Computed values

1. MgHf5N6 (C2/m), (131)-oriented surface: DFT (r2SCAN) (remark: on (131), next to Hf) activation barrier Ea for H2(ads) dissociation calculated with the r2SCAN functional 0.47 eV, dissociative adsorption barrier of gas-phase H2 (r2SCAN) 0.344 eV, adsorption energy ΔE_ads of H2 dissociated into neighboring fragments, calculated with r2SCAN -0.94 eV, TS energy for H2 bond scission calculated with the r2SCAN meta-GGA 0.34 eV
2. W2Si (Fddd), (101)-oriented surface: DFT (r2SCAN) electron work function 4.6 eV
3. Zr39C26H (R3), no spin: DFT (r2SCAN) formation energy per atom -0.9 eV per atom
4. Li2Zr4O9 (P-3c1): hybrid DFT (HSE06) theoretical lowest direct bandgap 6.26 eV, theoretical band gap in the presence of spin-orbit coupling 6.20 eV, density ρ 4.77 g/cm3, energy above the lowest-energy combination of other phases 74 meV/atom
5. Co7Ni5 (Pmm2): DFT (r2SCAN) modulus of rigidity 92 GPa, E 242 GPa
6. HfRh (Pm-3m), (110) surface: RPBE E_ads(H) from RPBE -0.449 eV
7. HfB12 (Fm-3m): DFT (r2SCAN) formation energy per atom -0.2 eV per atom
8. Er3CuAl3Si2 (P-62m): DFT (r2SCAN) K0 98 GPa
9. kappa-phase Zr9Mo4Fe: DFT (r2SCAN) elongation of the Wulff shape 1.02, flatness of the crystal's equilibrium form 1, dominant facet family's share of the equilibrium crystal shape (ECS) area 30 %, area-weighted mean surface energy from the Wulff construction 2.01 J/m2, formation energy of a 5 nm nanoparticle 0.273 eV per atom, degree of sphericity of the equilibrium crystal habit 0.97
10. La3GaSi3 (Imm2): DFT (r2SCAN) modulus of rigidity 49 GPa, E 121 GPa
11. W11Cr5 (Pm): DFT (r2SCAN) magnetic moment 0.0 Bohr magnetons per atom
12. Sr2PO3N (Pnma): r2SCAN+U ΔSCF, scaled to measurement estimated position of the lowest-energy 4f–5d absorption of trivalent cerium 3.60 eV
13. SrZn3Ga (I-4m2): DFT (r2SCAN) formation energy per atom -0.3 eV per atom
14. CuGa2(SeO3)4 (P21/c): r2SCAN+U+rVV10 formation energy per atom -1.2 eV per atom
15. BeInAlTe4 (I-4): r2SCAN+rVV10 formation energy per atom -0.5 eV per atom
16. T2-MgAl2C2 (P-3m1): the study of doping limits (r2SCAN, against HSE06's band edges) n-type doping limit below the CBM 0.24 eV, E_pin(p-type) − E_VBM -0.02 eV, minimum of the electron and hole doping limits -0.02 eV
17. Mg4ScAl3Cr4S16 (P2/m), (111)-oriented surface: DFT (r2SCAN) (remark: may be polar) surface energy γ 0.8 J/m2
18. Ti2PdAl3 (P63/mmc): DFT (r2SCAN) density ρ 4.98 g/cm3, energy above the lowest-energy combination of other phases -21 meV/atom, cohesive energy per atom 4.67 eV per atom, density of states at the Fermi level 0.52 per eV per atom
19. Nb4FeSi (P4/mcc): r2SCAN+rVV10 magnetic moment 0.0 Bohr magnetons per atom
20. NaAgO (I4/mmm): DFT (r2SCAN) atomic volume 17 Å^3/atom [measured: volume 17.43 Å³/atom (diffraction)]
21. Zr31MoN32 (Pm-3m): DFT (r2SCAN) atomic volume 12 Å^3/atom
22. MgBe2P2 (P-3m1), (0001)-oriented surface: the study of adsorption in HSE06 (starting from r2SCAN's structures) DFT-HSE06 adsorption energy of atomic oxygen 0.71 eV, DFT-HSE06 adsorption energy of atomic sulfur 0.08 eV, oxygen adsorption energy minus sulfur adsorption energy with the HSE06 hybrid functional 0.63 eV
23. Mg16GaAl12 (I-43m): DFT (r2SCAN) K0 54 GPa
24. monazite-type TbPO4: hybrid DFT (HSE06) (remark: 4f levels left out) theoretical energy band gap 7.8 eV